Simulation summary

Crystal, Space group, Theory, Remark, Result, experimental value
LuO₄Ta, "P4̄m2, #115", MACE-MPA-0+D3(BJ) (machine-learned potential), -, average volume per atom 10.9 A^3/atom, LuO4Ta (P2/c): volume 11.92 Å³/atom (diffraction)
HgMg₃O₆Zn₂, "P3m1, #156", PBEsol, -, average volume per atom 12.6 A^3/atom, -
AgCu₂Pt, "P4/mmm, #123", revPBE, doubtful, ⟨vF⟩ 8.340 10⁵ m/s, -
Mo₆NiSe₈, "R3̄, #148", MACE-MPA-0 (machine-learned potential), -, lowest zone-center optical phonon frequency (negative if imaginary) -100.1 1/cm, -